Computed values

Formula & Space group & Case & Method & Remark & Result & experiment \\
\hline
Bi$_{3}$Ge & Cm, No. 8 & - & AM05 & doubtful & avg. Fermi velocity v$_{F}$ 9.063 10⁵ m/s & - \\
ordered GeS$_{0.5}$Se$_{0.5}$ & R$\bar{3}$m, No. 166 & - & PBE & - & ρ 4.980 g/cm³; average nearest-neighbor distance 2.756 Å; unit cell dimension a 3.925 Å; lattice constant c 19.22 Å; average distance from the Ge site to its 6 nearest neighbors 2.775 Å & - \\
LuPd$_{2}$ & I4/mmm, No. 139 & on the lattice of LuAg2 & PBE & doubtful & avg. Fermi velocity v$_{F}$ 4.178 10⁵ m/s & - \\
PbSrZrSnO$_{6}$ & P4/mmm, No. 123 & - & PBE & - & harmonic mean of the directional hole effective masses 1.520 mₑ & - \\
Cu2PbTiO4 & I-4m2 & - & MACE-MPA-0 (machine-learned potential) & - & lowest zone-center optical phonon frequency (negative if imaginary) -168.3 cm⁻¹ & - \\
ZrOs & Pm-3m & - & PBE & - & ρ 13.22 g/cm³; average nearest-neighbor distance 2.842 Å; unit cell dimension a 3.282 Å; average distance from the Zr site to its 8 nearest neighbors 2.842 Å & a = 3.263 Å (diffraction) \\
GeSn$_{2}$N$_{4}$ & P2$_{1}$/m, No. 11 & - & HSE06@PBE & - & calculated smallest direct gap 2.061 eV & - \\
rutile TiO2 & P42/mnm & +2% uniaxial strain along [100] & PBEsol & - & strain energy E$_{s}$ 1.637 meV/atom; applied uniaxial stress (σ > 0 for tension) 2.794 GPa & - \\
CsRbPb$_{2}$I$_{6}$ & P4/mmm, No. 123 & - & PBE & - & average electron effective mass 0.17 mₑ & - \\
HfRhGe & P$\bar{6}$2m, No. 189 & -3% biaxial strain in the (0001) plane & PET-OMat-S (machine-learned potential) & - & strain energy E$_{s}$ 19.44 meV/atom; average in-plane stress (σ$_{xx}$ + σ$_{yy}$)/2 (tensile > 0) -6.135 GPa & - \\
ordered PbS$_{0.5}$Se$_{0.5}$ & P3m1, No. 156 & - & PET-MAD-S 1.6 (machine-learned potential) & without LO-TO splitting & ω$_{max}$(Γ) 141 cm⁻¹ & - \\
MgZn$_{2}$CdO$_{4}$ & Pm, No. 6 & - & PBE & - & formation energy from the elements -1.6 eV/atom & - \\
zinc(II) sulfide & P3m1, No. 156 & -3.6% uniaxial strain along [0001], other dimensions held & Stillinger-Weber (force field) & - & strain energy E$_{s}$ 12.40 meV/atom; applied uniaxial stress (σ > 0 for tension) -6.642 GPa & - \\
ScGaAl$_{2}$N$_{4}$ & Pm, No. 6 & +4.5% biaxial strain in the (010) plane, other dimensions held & PET-MAD-S 1.6 (machine-learned potential) & - & strain energy E$_{s}$ 59.04 meV/atom; average in-plane stress (σ$_{xx}$ + σ$_{yy}$)/2 (tensile > 0) 16.70 GPa & - \\
Sn3Se4S2 & - & sheet, +1% uniaxial strain in its plane, at right angles to a shortest lattice vector & GLLB-SC & - & average electron effective mass 0.36 mₑ & - \\
Li$_{2}$VTaO$_{6}$ & R3, No. 146 & - & LDA & - & formation energy from the elements -2.9 eV/atom & - \\
AgGaSeTe & Cc, No. 9 & - & PBEsol & - & calculated smallest direct gap 0.223 eV & - \\
HfZrTi$_{4}$N$_{6}$ & C2/m, No. 12 & - & revPBE & - & DOS within ~0.4 eV of E$_{F}$ 0.405 states/eV per atom & - \\
CaF2 & Fm-3m & +0.5% biaxial strain in the (111) plane & AM05 & - & volume 14 Å3/atom & unstrained CaF2 (Fm-3m): volume 13.59 Å³/atom (298 K, diffraction) \\
Ca2SbTaO6 & I4/m & at 2 GPa & PBE & - & ΔV/V -1.512 % & - \\
NbSi7C8 & P3m1 & - & PBE & - & volume 11 Å3/atom & - \\
ordered W$_{0.5}$Mo$_{0.5}$S$_{2}$ & Cm, No. 8 & -3.6% biaxial strain in the (100) plane & r²SCAN+D3(BJ) & - & unit cell dimension a 15.35 Å; length of lattice vector b 3.057 Å; lattice constant c 10.59 Å; ρ 6.665 g/cm³; average nearest-neighbor distance 2.378 Å; shortest bond length from Mo to its first coordination sphere 2.375 Å & - \\
Cd2SSe & I212121 & - & LDA & - & harmonic mean of the directional hole effective masses 0.149 mₑ & - \\
LiCr3Fe2O8 & R3m & - & PBE+U & - & formation energy from the elements -2.2 eV/atom & - \\
InGaO$_{3}$ & P6$_{3}$/mmc, No. 194 & - & PBE & - & unit cell dimension a 3.369 Å; lattice constant c 12.22 Å; ρ 6.429 g/cm³; average nearest-neighbor distance 2.017 Å & a = 3.31, c = 12.039 Å (database record of J. Inorg. Nucl. Chem. 30) \\
tungsten telluride & - & two-dimensional (2D) nanosheet & PBE & - & DOS within ~0.2 eV of E$_{F}$ 0.149 states/eV per atom & - \\
Au$_{2}$AgSn$_{2}$ & I4$_{1}$/amd, No. 141 & - & SevenNet-0 (machine-learned potential) & - & formation energy from the elements -0.1 eV/atom & - \\
Si$_{2}$GeN$_{4}$ & P2$_{1}$/m, No. 11 & +1% uniaxial strain along [100] & HSE06@PBE & - & calculated electronic band gap 5.4 eV & - \\
ordered Cd$_{0.5}$Zn$_{0.5}$O & P$\bar{4}$m2, No. 115 & - & LDA & - & second-order elastic constant C$_{44}$ 37.68 GPa; Hill-averaged Poisson ratio 0.420; longitudinal wave speed c$_{L}$ in a polycrystal 5.111 km s⁻¹; polycrystalline transverse sound velocity 1.897 km s⁻¹; elastic Debye temperature θ$_{D}$ 269.6 K & - \\
Ta$_{2}$NbN$_{3}$ & P$\bar{6}$, No. 174 & +2% biaxial strain in the (10-10) plane, other dimensions held & PBE & - & calculated electronic band gap 0.0 eV & - \\
Ba$_{2}$PbSnO$_{6}$ & P4/mmm, No. 123 & - & LDA & - & DOS within ~0.2 eV of E$_{F}$ 0.219 states/eV per atom & - \\
TiFe & Pm$\bar{3}$m, No. 221 & - & PBEsol & without LO-TO splitting & ω$_{max}$(Γ) 251 cm⁻¹ & - \\